At the PBE level, InGaAlN3 [#44] shows a calculated band gap of 1.21 eV.

At the PBEsol level, Li2MgMnPd4 [R-3m] (-3.6% biaxial strain in the (0001) plane) shows a calculated band gap of 0.00 eV.

At the PBE level, GeScSbSe2Te2 [#119] (+2.4% uniaxial strain along [001], other dimensions held) shows a calculated band gap of 0.00 eV.

According to WC, cadmium sulphide [#186] has a calculated band gap of 1.01 eV. In experiments on CdS (phase not stated), the band gap is 2.4 eV (bulk macrocrystals).

At the HSE06@PBE level, Ba2ZnTeO6 [#225] (+2% biaxial strain in the (001) plane, other dimensions held) shows a calculated band gap of 2.06 eV. Measurements on unstrained Ba2ZnTeO6 (12-layer polytype, R-3m) find a band gap of 3.52 eV (powder, UV-visible absorption).

According to HSE06@PBE, Al8Te2Se5S [P3m1] has a calculated band gap of 1.27 eV.

According to HSE06@PBE, Y2AlN3 [P-3m1] (at 8 GPa) has a calculated band gap of 1.46 eV.

According to HSE06@PBE, hafnia [#137] has a calculated band gap of 6.47 eV. In the lab, HfO2 (phase not stated) shows a band gap of 5.5 eV (bulk).